Within PBEsol, CsCa2TaO5 [Immm] (remark: doubtful) is found to have an orientationally averaged effective hole mass (harmonic average) of 1.744 mₑ.

Within optB88-vdW, MgZn3S3Se [Amm2] is found to have an E_f of -1.07 eV per atom.

Within PBEsol+DMFT, Ti2Co [I4/mcm] is found to have a max. long-lived d moment (PM state) of 0.194 μ_B, a maximum short-time (τ = 0) d-shell moment of 1.651 μ_B and a quasiparticle mass renormalization of 1.249.

Hf2RuN3 [Immm] was studied in r2SCAN, where its lowest ω_opt(Γ) (< 0 if imaginary) equals -75.70 1/cm.

VNb4N5 [P-6m2] was studied in HSE06, where its bulk modulus B equals 353 GPa.

Co3Ag2Cu [C2/m] was studied in PBEsol, where its bulk modulus B equals 162 GPa.

AlNiP [P-6m2] was studied in PBEsol (remark: without LO-TO splitting), where its highest-frequency Γ mode without LO–TO splitting equals 428 1/cm.

ZrIrCuIn [F-43m] was studied in LDA+SOC, where its mean atomic volume equals 16.3 A^3/atom.

Within MGGAC, MgScNO [P4/mmm] (at 2.5 GPa) is found to have a calculated Eg^dir of 1.575 eV.

Within PBEsol, Eu3InO [Pm-3m] is found to have a lowest ω_opt(Γ) (< 0 if imaginary) of 66.66 1/cm.

Within r2SCAN, LaRu2RhB2 [Cmmm] is found to have a near-Fermi-level density of states (DOS, window half-width ≈ 0.2 eV) of 0.454 states/eV per atom, an isotropically averaged Drude plasma energy of 4.372 eV and a direction-averaged resistivity scaling figure of merit (ρ0λ) of 12.71 10⁻¹⁶ Ω m².

Within PBEsol, Ti4ZrC4 [I4/m] is found to have a lowest ω_opt(Γ) (< 0 if imaginary) of 184.1 1/cm.

Within PET-MAD-S 1.6 (machine-learned potential), Cd2Zn2STeSe2 [Amm2] is found to have a bulk modulus B of 52 GPa.

Mg3Ga [Pm-3m] was studied in LDA, where its mean atomic volume equals 19.3 A^3/atom.

Within PET-OMat-S (machine-learned potential), Sr3Mn2O8 [R-3m] is found to have a mean atomic volume of 14.2 A^3/atom.

BaSi2 [P6/mmm] (-3% biaxial strain in the (11-20) plane) was studied in r2SCAN (remark: doubtful), where its elastic strain energy equals 13.46 meV/atom.

Mg3TaN3 [Cmcm] (+1% biaxial strain in the (100) plane) was studied in r2SCAN (remark: without LO-TO splitting), where its highest-frequency Γ mode without LO–TO splitting equals 863 1/cm.

TiSiC2 [P3m1] was studied in PBEsol (remark: doubtful), where its electron band mass equals 0.25 mₑ.

Cs3LaSc2S6 [Cm] was studied in PBEsol, where its speed of sound (shear waves, polycrystal) equals 2.385 km/s and its θD from elastic constants equals 263.4 K.

CoPt2Al4 [R-3m] was studied in MACE-MPA-0 (machine-learned potential) (remark: without LO-TO splitting), where its highest-frequency Γ mode without LO–TO splitting equals 325 1/cm.

Within B3LYP, MnGa2Se4 (manganese gallium selenide) [I-4] (-2.4% biaxial strain in the (001) plane) (remark: without LO-TO splitting) is found to have a highest-frequency Γ mode without LO–TO splitting of 241 1/cm. Measurements on unstrained MnGa2Se4 (I-4) find a highest zone-centre phonon of 255.3 cm⁻¹ (single crystal, 295 K, polarised Raman).

MgCu2S2 [P-3m1] was studied in rSCAN (remark: doubtful: it includes the strain energy of another functional's geometry), where its E_f equals -0.76 eV per atom.

InGa2NAs2 [Imm2] was studied in r2SCAN+SOC, where its E_f equals -0.20 eV per atom.

Within r2SCAN, IrNi2InC [P4/mmm] is found to have a near-Fermi-level density of states (DOS, window half-width ≈ 0.4 eV) of 0.480 states/eV per atom and a highest phonon frequency at q = 0 for the cell used in the calculation of 839.4 1/cm.

cuprite cuprous oxide (at 8 GPa) was studied in LDA, where its calculated energy band gap equals 0.76 eV. When Cu2O (cuprite, Pn-3m) at ambient pressure is measured, the band gap is 2.17 eV.

Within r2SCAN, MnRu3Ga2 [P-3m1] is found to have a near-Fermi-level density of states (DOS, window half-width ≈ 0.2 eV) of 0.609 states/eV per atom, a spin polarization ratio near the Fermi energy of 36.28 % and a max. atomic spin moment ms of 3.252 μ_B.

Within r2SCAN, Al5P2As3 [Cm] is found to have a lattice parameter a of 13.13 Å, a b-axis length of 3.958 Å, a cell parameter along the c axis of 9.693 Å, a mass per unit volume of 3.195 g/cc, an average nearest-neighbor distance of 2.399 Å and an angle between the a and c axes of the conventional cell of 119.5 deg.

HfNiGe [P63mc] was studied in r2SCAN+rVV10, where its calculated energy band gap equals 0.00 eV.

Ba2CuO2F [R-3m] was studied in LDA (remark: doubtful), where its orientationally averaged effective hole mass (harmonic average) equals 5.198 mₑ.

Within PBEsol, IrSn [Cmcm] is found to have a calculated energy band gap of 0.00 eV.

HfPtPdCu [I-4m2] (+2.4% biaxial strain in the (001) plane) was studied in optB88-vdW, where its near-Fermi-level density of states (DOS, window half-width ≈ 0.2 eV) equals 0.429 states/eV per atom, its mean carrier speed at the Fermi energy equals 4.981 10⁵ m/s and its mean in-plane stress (negative in compression) equals 3.729 GPa.

AgZrSe2 [P-3m1] was studied in r2SCAN+D3(BJ), where its mean atomic volume equals 21.2 A^3/atom.